DFT results

NiSi (Pmmn, orthorhombic), keeping the NiAl lattice
functional: HSE
wavenumber of the lowest-lying optical phonon at the Brillouin zone centre (negative if imaginary): 131.2 cm^-1

KLiNaSe4V (I-4, tetragonal)
functional: r²SCAN
formation energy per atom: -1.14 eV atom⁻¹

AsBeGeP (I2_12_12_1, orthorhombic)
functional: LDA
direction-averaged hole mass m_h (harmonic mean): 0.219 m_e

ordered Cd0.2Zn0.8S0.4Te0.6 (R3m, rhombohedral), biaxially strained by +0.8% in the (10-10) plane
functional: GGA-PBEsol
energy relative to the unstrained structure: 0.979 meV/atom
average in-plane stress (tensile positive): 0.765 GPa

Ir3RuSc6Tl2 (I4mm, tetragonal)
functional: r²SCAN
crystal density: 10.01 g/cc
average nearest-neighbor distance: 2.829 Å
lattice parameter a: 4.512 Å
unit-cell parameter c: 22.10 Å
Ru–neighbour distance averaged over the 8 closest atoms: 2.765 Å
Ir–neighbour distance averaged over the 8 closest atoms: 2.785 Å

Cl6MgSrTl2 (R-3, rhombohedral)
functional: MACE-MPA-0 (machine-learned potential)
bulk elastic modulus: 22 GPa

CaS2Sn (P4/mmm, tetragonal)
functional: HLE16
direction-averaged hole mass m_h (harmonic mean): 0.097 m_e

C2SiTi (P-4m2, tetragonal)
functional: GGA-PBEsol
direction-averaged hole mass m_h (harmonic mean): 1.191 m_e
Hill-averaged shear modulus G_H: 57.20 GPa
VRH Young's modulus: 156.0 GPa
C11: 359.9 GPa
C12: 67.09 GPa

CuIn2LiTe4 (I-42m, tetragonal)
functional: PBE0-1/3
volume per atom: 31.4 Å³ per atom

TaNi2Al (Fm-3m)
functional: LAK
D(E) averaged from about 0.2 eV below to about 0.2 eV above E_F: 0.561 states/eV per atom
Fermi-surface average of v_F: 3.671 10⁵ m/s

AlGaO2S2Zn (C2, monoclinic), biaxially strained by -2% in the (001) plane
functional: r²SCAN
remark: without LO-TO splitting
highest phonon wavenumber at q = 0 (without LO–TO splitting): 728 cm^-1

LaPdSi2Zn (I-4m2, tetragonal), keeping the LaPdZnGe2 lattice
functional: r²SCAN
remark: without LO-TO splitting
highest phonon wavenumber at q = 0 (without LO–TO splitting): 329 cm^-1

InMnPd2 (Fm-3m, cubic), P = 2.5 GPa
functional: GGA-PBEsol
wavenumber of the lowest-lying optical phonon at the Brillouin zone centre (negative if imaginary): 126.1 cm^-1

F4KMgTl (I4mm, tetragonal)
functional: GGA-PBEsol
remark: without LO-TO splitting
highest phonon wavenumber at q = 0 (without LO–TO splitting): 455 cm^-1

monoclinic BaBiO3 (C2/m)
functional: optB88-vdW
volume per atom: 17.4 Å³ per atom
expt.: volume = 16.42 Å³/atom (diffraction)

InO (I4/mmm, tetragonal), biaxially strained by +1% in the (001) plane
functional: GGA-PBEsol
energy relative to the unstrained structure: 1.832 meV/atom
average in-plane stress (tensile positive): 1.707 GPa